| Compound | Space group | Case | experimental value | Theory | Result |
|---|---|---|---|---|---|
| cubic perovskite NbBaO3 | - | - | volume = 13.18 Å³/atom (diffraction) | r²SCAN | mean atomic volume 14 Å^3/atom |
| Pb2SeTe | #99 | -0.5% [001] uniaxial strain | unstrained PbSe0.5Te0.5 (alloy, Fm-3m): band gap = 0.3 eV (300 K, optical gap) | HSE06@PBE | calculated E_gap 0.6 eV |
| ZnCdO2 | #156 | - | - | LDA | mean atomic volume 13 Å^3/atom |
| Ga3Te2S | P-3m1 | P-3m1 order with 33% unlike pairs | - | PBEsol | mean atomic volume 22 Å^3/atom |
| Cs2Sn2Cl3Br3 | Pmm2 | +2.4% biaxial strain in the (001) plane, other dimensions held | - | PBEsol | electron effective mass m* 0.19 m0 |
| Al2CuO2S2 | #74 | - | - | PBEsol | lattice constant a 5.941 Å; b 7.171 Å; unit-cell parameter c 8.472 Å; ρ 3.932 g/cc; mean nearest-neighbor separation 2.026 Å; min. Al–1NN distance 1.893 Å |
| Hg3SeTe2 | #156 | - | - | Stillinger-Weber (force field) | mean atomic volume 32 Å^3/atom |
| Si8CGe7 | #38 | -1% [100] uniaxial strain | - | PET-MAD-S 1.6 (machine-learned potential) | E_strained − E_unstrained 0.851 meV/atom; uniaxial tensile stress (negative in compression) -1.403 GPa |